DFT results

compound	symmetry	system	functional	remark	calculated band gap [eV]	measured
ZnBiI	Cmcm	-	vdW-DF3-opt2	-	0.00	-
Ag2ZnPbSe4	I-4	on the lattice of Ag2ZnGeSe4	DFT-r2SCAN	-	0.00	-
GeBiTe2Se	C2	+1% biaxial strain in the (001) plane, other dimensions held	r2SCAN+rVV10	-	0.48	-
ordered CoPSe0.25S0.75	R3	-	DFT-HSE06	-	1.96	-
CdPb3SSeTe2	Cm	-	DFT-HSE06	-	1.32	-
ordered Mg0.5Cd0.5O	R3m	-	B1WC	-	1.98	-
IrRhAl2	Cmme	-	HSE12+SOC	-	0.00	-
La4S2TeSeH4	C2/m	-	optB86b-vdW	-	1.92	-
rutile SnO2	-	-	DFT-HSE06	-	2.86	band gap = 3.6 eV (0 K)
Pb8Si7C	R3m	on the lattice of Sn8Si7C	DFT-HSE06	-	0.00	-
Mg3Ga2O6	R3m	-2.4% biaxial strain in the (0001) plane, other dimensions held	WC	-	2.97	-
MnPd5	P-62m	+4.5% shear strain between [1-100] and [11-20]	HISS	not the ground state	0.00	-
TlNaTeBr4Cl2	C2	on the lattice of KNaTeBr4Cl2	HLE16	-	2.62	-
ordered Ga0.4Al0.6P	C2	-	DFT-HSE06	-	2.30	-
ordered Mg0.25Hg0.75O	P-4m2	-	DFT-HSE06	-	0.00	-
CuIn	P63/mmc	-3% uniaxial strain along [1-100]	DFT-r2SCAN	-	0.00	-
TaVIr6Al4	I4/mmm	-	r2SCAN+D3(BJ)-ATM	-	0.00	-
fluorite-type PtSn2	Fm-3m	+2% biaxial strain in the (111) plane, other dimensions held	DFT-PBEsol	-	0.00	-
SiF3	Fm-3m	-	DD-RSH-CAM	-	8.39	-
InGaS2	P21/m	-	DFT-PBEsol	-	0.66	-
ordered PbS0.5Se0.5	C2/m	-	DFT (LDA)	-	0.00	PbS0.5Se0.5 (alloy, Fm-3m): band gap = 0.33 eV (300 K)
LiSrP	P-6m2	+2.4% biaxial strain in the (11-20) plane, other dimensions held	DFT-HSE06	-	1.31	-
CaPtFeSi2	I-4m2	-	DFT-HSE06	-	0.00	-
Pt5Au	Cmmm	-	DFT-HSE06	-	0.00	-
AlB3N4	P-4m2	+3% uniaxial strain along [110], other dimensions held	DFT-r2SCAN	-	3.81	-
MgB2C2	Pnnm	+1.8% shear strain between [010] and [001]	SCAN0	doubtful: the step to a band edge, which was taken from another method's bands, may not hold here	3.14	-
CaAl2Se4	I-4	-	evGW0@r2SCAN	-	4.76	-
ordered Sn0.25Si0.75	Imm2	-0.8% uniaxial strain along [001]	M08-HX	-	2.55	-
GeSiN2O	Cm	+1.5% biaxial strain in the (001) plane	DFT-HSE06	-	5.21	-
LaYCN2O2	P3m1	-	DFT-HSE06	-	5.14	-
HgTl2PbCl4	C2/m	-2% biaxial strain in the (100) plane	GW (G₀W₀@HSE06)	-	3.22	-
tetragonal SiS2	-	-1.6% biaxial strain in the (001) plane	DFT-HSE06	-	4.10	-